First-principles data

KMgLuN2 (space group P-4m2), at 3 GPa / GGA-PBE / effective mass of electrons: 0.32 mₑ
β-Si3N4 (space group P63/m), +1.2% uniaxial strain along [1-100] / GGA-PBE / effective mass of electrons: 0.51 mₑ [observed: Si3N4 (amorphous): electron mass = 0.5 m_e (film, approximate value)]
KNaO (space group F-43m) / WC / effective mass of electrons: 0.36 mₑ
Li2TaAsO6 (space group R3) / LDA / effective mass of electrons: 0.75 mₑ
cubic perovskite SrTiO3 / GGA-PBEsol / effective mass of electrons: 0.54 mₑ [observed: electron mass = 1.5 mₑ (a cyclotron mass, at a low temperature, by quantum oscillations, on electron-doped single crystals)]
Zn2HfSnO6 (space group R3), -1.6% equibiaxial strain in (10-10) / GGA-PBE / effective mass of electrons: 0.29 mₑ
SrH4O3 (space group Pmc21), +1.6% biaxial strain in the (100) plane / optB88-vdW / effective mass of electrons: 0.49 mₑ
ZrS2 (space group P42/nmc) / vdW-DF-cx / effective mass of electrons: 0.16 mₑ
ordered CaZr0.5Ti0.5O3 (space group Fm-3m) / SCAN / effective mass of electrons: 0.65 mₑ
high quartz (SiO2), uniaxially strained by -3.6% along [1-100], zero transverse strain / GGA-PBEsol / effective mass of electrons: 0.53 mₑ [observed: SiO2 (amorphous): electron mass = 0.5 m_e (film, tunnelling effective mass, thermally grown thin oxide, Fowler-Nordheim tunnelling)]
HfSi3C4 (space group P3m1) / GFN1-xTB (tight binding) (remark: doubtful) / effective mass of electrons: 2.81 mₑ
Na2NbBiO6 (space group R3) / LDA (remark: doubtful) / effective mass of electrons: 0.60 mₑ